Simulation summary

HfFeGa5 (space group No. 123) (-3.6% uniaxial strain along [100]) was studied in PBEsol, where its calculated band gap equals 0.00 eV.
Within HSE06, Ta3AlC (space group Cmcm) (on the lattice of Ta3GaC) is found to have a calculated band gap of 0.00 eV.
Mg3BN3 (space group No. 176) (at 12 GPa) was studied in HSE06, where its calculated band gap equals 3.63 eV.
Within HSE06, CuSiAsS (space group No. 160) is found to have a calculated band gap of 1.03 eV.
Within CAM-B3LYP, Cd3HgBe2Te6 (space group No. 156) is found to have a calculated band gap of 3.67 eV.
Within HSE06, Ge7Si (space group No. 8) (+4.5% shear strain between [100] and [010]) is found to have a calculated band gap of 0.56 eV.
Within PBEsol, Mg6CdZnTe8 (space group No. 123) is found to have a calculated band gap of 0.00 eV.
WRuN2 (space group No. 156) was studied in HISS+SOC (remark: doubtful: it relaxed to a cell whose proportions differ from the given one's by over 8%), where its calculated band gap equals 0.00 eV.
Within HSE06, Y2RhAuAl4 (space group No. 38) is found to have a calculated band gap of 0.00 eV.
TaPd (space group No. 129) (+1.5% biaxial strain in the (001) plane) was studied in HISS, where its calculated band gap equals 0.00 eV.
ZnTa2O6 (space group P42/mnm) (+3% uniaxial strain along [001], other dimensions held) was studied in PBEsol, where its calculated band gap equals 2.69 eV. Experimentally, unstrained ZnTa2O6 (Pbcn) has a band gap of 4.36 eV.
GeS2 (space group No. 43) (-0.8% uniaxial strain along [010]) was studied in HSE12s, where its calculated band gap equals 3.64 eV. Experimentally, unstrained GeS2 (phase not stated) has a band gap of 3.4 eV.
Sc2GaN3 (space group No. 139) (+2% biaxial strain in the (001) plane) was studied in DD-RSH-CAM, where its calculated band gap equals 1.77 eV.
zinc-blende CdS (space group F-43m) (+1.5% shear strain between [110] and [001]) was studied in PBEsol, where its calculated band gap equals 0.94 eV. Experimentally, unstrained CdS (sphalerite, F-43m) has a band gap of 2.42 eV (298 K).
Al3As2Sb (space group No. 119) was studied in HSE06, where its calculated band gap equals 1.80 eV.
Within HSE06, CaPt3P (space group I4mm) is found to have a calculated band gap of 0.00 eV. In experiments on CaPt3P (antiperovskite-based tetragonal, P4/nmm), the band gap is 0 eV (a metal, no gap).
TaRhNi2 (space group No. 123) was studied in N12-SX, where its calculated band gap equals 0.00 eV.
Within HSE06+D3, 2H-SnS2 (space group P-3m1) is found to have a calculated band gap of 2.49 eV. In experiments on it, the band gap is 2.1 eV (berndtite).
Within OFR2, V6PtGa (space group No. 200) is found to have a calculated band gap of 0.00 eV.
Within LDA, CoS (space group No. 216) is found to have a calculated band gap of 0.00 eV.
Ga2Al3N5 (space group I4/mmm) (at 8 GPa) was studied in HSE06, where its calculated band gap equals 3.63 eV. When Al0.6Ga0.4N (alloy, wurtzite, P63mc) is measured, the band gap is 4.72 eV (film, 295 K, optical transmission).
half-Heusler TaIrGe (on the lattice of TaIrSi) was studied in LDA, where its calculated band gap equals 0.85 eV. Measurements on unstrained TaIrGe (cubic half-Heusler (LiAlSi-type), F-43m) find a band gap of 1.64 eV (ceramic, 300 K, UV-vis diffuse reflectance).
CaGa2Si2 (space group No. 194) (on the lattice of CaAl2Si2) was studied in HISS, where its calculated band gap equals 0.00 eV.
Within GW (G0W0 from HSE06), CsLiTeBr4Cl2 (space group No. 5) is found to have a calculated band gap of 4.67 eV.